First-principles data

| Formula | Symmetry | Case | Method | Volume per atom [Å3/atom] | measured |
|---|---|---|---|---|---|
| cubic LiLu4AlS8 | F-43m | - | MACE-MPA-0 (machine-learned potential) | 23 | - |
| PbTiO3 | Pm-3m | - | DFT (LDA) | 12 | PbTiO3 (P4mm): volume = 12.67 Å³/atom (158 K, diffraction) |
| trigonal RuPt2 | P-3m1 | - | SevenNet-l3i5 (machine-learned potential) | 15 | - |
| wurtzite CdO | - | biaxially strained by -1% in the (11-20) plane | PET-OMat-S (machine-learned potential) | 17 | unstrained CdO (Fm-3m): volume = 12.94 Å³/atom (diffraction) |
| monoclinic MgH4ZnO4 | P2/m | biaxially strained by -1.2% in the (100) plane | PBE+D4 | 8 | - |
| NbAs | P-6m2 | - | DFT-PBE | 18 | NbAs (I41md): volume = 17.39 Å³/atom (diffraction) |
| GaAlNAs | P3m1 | - | vdW-DF-cx | 17 | - |
| MgCd2ZnO4 | Pmmm | at 3 GPa | PET-OMat-S (machine-learned potential) | 12 | - |
| tetragonal WCoCuAl | P4mm | uniaxial [100] strain of -1% | DFT-r2SCAN | 13 | - |
| Hf2ZrTiO8 | Pm | +3% biaxial strain in the (010) plane | DFT-PBEsol | 11 | - |
| trigonal ScGe2BiSe5 | P3m1 | - | rev-vdW-DF2 | 25 | - |
| trigonal Ga4TeSe3 | P3m1 | uniaxial [1-100] strain of -0.75% | PBE+D3(BJ) | 26 | - |